Simulation summary

* CoGeNi3Si3 [Pm]: GFN1-xTB (tight binding) (remark: doubtful: it relaxed to a cell whose proportions differ from the given one's by over 8%) G_VRH 43.06 GPa, VRH-averaged elastic modulus E 114.1 GPa, Poisson's ratio (Voigt–Reuss–Hill average) 0.325, polycrystalline longitudinal elastic wave velocity v_l 5.191 km/s, shear sound speed (polycrystalline) 2.645 km/s, Debye temperature from elastic constants 373.2 K
* Hf3N4Zr [Cmmm], cell parameters taken from Hf3TiN4: PET-MAD-S 1.6 (machine-learned potential) G_VRH 143.8 GPa, VRH-averaged elastic modulus E 369.4 GPa, Poisson's ratio (Voigt–Reuss–Hill average) 0.284, polycrystalline longitudinal elastic wave velocity v_l 6.130 km/s, shear sound speed (polycrystalline) 3.364 km/s, Debye temperature from elastic constants 499.8 K
* beta-AlNi: PET-MAD-S 1.6 (machine-learned potential) G_VRH 73.94 GPa, VRH-averaged elastic modulus E 189.4 GPa, elastic tensor component C11 185.2 GPa, elastic tensor component C12 123.6 GPa, elastic tensor component C44 131.0 GPa [experiment: shear modulus = 71.5 GPa (polycrystal, 295 K), Young's modulus = 184 GPa (293 K), C11 = 212 GPa (B2, single crystal, 298 K), C12 = 137 GPa, C44 = 112 GPa (B2, single crystal, 298 K)]
* BaBiNaO6Ti [F-43m]: PBE G_VRH 74.47 GPa, VRH-averaged elastic modulus E 188.2 GPa, elastic tensor component C11 257.0 GPa, elastic tensor component C12 70.36 GPa, elastic tensor component C44 64.02 GPa
* TaW6 [Fmmm]: EAM (force field) G_VRH 140.4 GPa, VRH-averaged elastic modulus E 362.6 GPa
* Se3Y2 [R-3m], cell parameters taken from La2Se3: PBE+D3(BJ) G_VRH 9.74 GPa, VRH-averaged elastic modulus E 21.88 GPa, elastic tensor component C11 49.80 GPa, elastic tensor component C12 9.17 GPa, elastic tensor component C13 -0.56 GPa
* GeNiPt [Pm]: PET-OMat-S (machine-learned potential) G_VRH 23.18 GPa, VRH-averaged elastic modulus E 66.13 GPa
* Co4NbTa [F-43m]: PET-OMat-S (machine-learned potential) G_VRH 114.6 GPa, VRH-averaged elastic modulus E 290.7 GPa, elastic tensor component C11 336.5 GPa, elastic tensor component C12 146.2 GPa, elastic tensor component C44 129.7 GPa
* Cu2GaO4Sc [P-3m1]: PBE G_VRH 48.71 GPa, VRH-averaged elastic modulus E 130.8 GPa, elastic tensor component C11 198.4 GPa, elastic tensor component C12 73.32 GPa, elastic tensor component C13 93.29 GPa
* CdGe2O6Zn [R3]: MACE-MPA-0 (machine-learned potential) G_VRH 42.87 GPa, VRH-averaged elastic modulus E 112.1 GPa, elastic tensor component C11 277.8 GPa, elastic tensor component C12 116.2 GPa, elastic tensor component C13 28.91 GPa, elastic tensor component C33 106.3 GPa
* Mg3ZnO4 [Pm-3m]: PET-OMAD-S (machine-learned potential) G_VRH 113.5 GPa, VRH-averaged elastic modulus E 279.3 GPa, energy relative to the P4/mmm phase -3.34 meV/atom, Poisson's ratio (Voigt–Reuss–Hill average) 0.231, polycrystalline longitudinal elastic wave velocity v_l 8.548 km/s, shear sound speed (polycrystalline) 5.059 km/s
* N2NbTa [P-6]: PET-OMat-S (machine-learned potential) G_VRH 169.4 GPa, VRH-averaged elastic modulus E 427.6 GPa, elastic tensor component C11 496.6 GPa, elastic tensor component C12 214.5 GPa, elastic tensor component C13 165.0 GPa, elastic tensor component C33 618.0 GPa
* Li2CoGeO4 [P2/m]: SevenNet-0 (machine-learned potential) G_VRH 41.23 GPa, VRH-averaged elastic modulus E 110.0 GPa, Poisson's ratio (Voigt–Reuss–Hill average) 0.333, polycrystalline longitudinal elastic wave velocity v_l 5.914 km/s, shear sound speed (polycrystalline) 2.957 km/s, Debye temperature from elastic constants 471.0 K
* CoNiPt [I4mm]: PET-OMat-S (machine-learned potential) G_VRH 97.08 GPa, VRH-averaged elastic modulus E 249.1 GPa, elastic tensor component C11 359.8 GPa, elastic tensor component C12 88.90 GPa, elastic tensor component C13 145.3 GPa, elastic tensor component C33 249.9 GPa
* Cs2S [P63/mmc]: PET-MAD-S 1.6 (machine-learned potential) G_VRH 7.53 GPa, VRH-averaged elastic modulus E 19.90 GPa, elastic tensor component C11 34.30 GPa, elastic tensor component C12 25.99 GPa, elastic tensor component C13 8.34 GPa, elastic tensor component C33 24.25 GPa
* AlInSb2 [P-4m2]: PBEsol G_VRH 24.55 GPa, VRH-averaged elastic modulus E 62.98 GPa, elastic tensor component C11 86.38 GPa, elastic tensor component C12 22.41 GPa, elastic tensor component C13 37.08 GPa
* Al2O6TiY [P4/mmm]: MACE-MPA-0 (machine-learned potential) G_VRH 105.8 GPa, VRH-averaged elastic modulus E 271.1 GPa, elastic tensor component C11 389.9 GPa, elastic tensor component C12 120.4 GPa, elastic tensor component C13 117.9 GPa, elastic tensor component C33 367.1 GPa
* GaN3ScY [Cm]: PET-OMAD-S (machine-learned potential) G_VRH 86.41 GPa, VRH-averaged elastic modulus E 221.3 GPa
* Ge3N8Sn3 [R3]: PET-MAD-S 1.6 (machine-learned potential) G_VRH 67.32 GPa, VRH-averaged elastic modulus E 175.6 GPa, elastic tensor component C11 250.4 GPa, elastic tensor component C12 93.06 GPa, elastic tensor component C13 88.63 GPa, elastic tensor component C33 311.8 GPa
* Ge3S2Se [P-3m1]: PET-OMAD-S (machine-learned potential) G_VRH 36.27 GPa, VRH-averaged elastic modulus E 92.55 GPa, elastic tensor component C11 116.0 GPa, elastic tensor component C12 36.66 GPa, elastic tensor component C13 54.79 GPa, elastic tensor component C33 94.98 GPa
* MgCdZn6S8 [P-42m]: SevenNet-0 (machine-learned potential) G_VRH 26.91 GPa, VRH-averaged elastic modulus E 71.11 GPa, elastic tensor component C11 88.99 GPa, elastic tensor component C12 54.97 GPa, elastic tensor component C13 54.87 GPa, elastic tensor component C33 88.40 GPa
* cubic Ca2Sn: PBEsol G_VRH 21.62 GPa, VRH-averaged elastic modulus E 53.28 GPa, elastic tensor component C11 67.01 GPa, elastic tensor component C12 16.22 GPa, elastic tensor component C44 19.42 GPa
* InSbSe3 [R3m]: MACE-MPA-0+D3(BJ) (machine-learned potential) G_VRH 13.98 GPa, VRH-averaged elastic modulus E 37.37 GPa, elastic tensor component C11 69.81 GPa, elastic tensor component C12 41.98 GPa, elastic tensor component C13 21.58 GPa, elastic tensor component C33 48.42 GPa
* MgS3Se3Zn5 [Pm]: MACE-MPA-0 (machine-learned potential) G_VRH 26.09 GPa, VRH-averaged elastic modulus E 68.19 GPa, Poisson's ratio (Voigt–Reuss–Hill average) 0.307, polycrystalline longitudinal elastic wave velocity v_l 4.713 km/s, shear sound speed (polycrystalline) 2.488 km/s, Debye temperature from elastic constants 293.5 K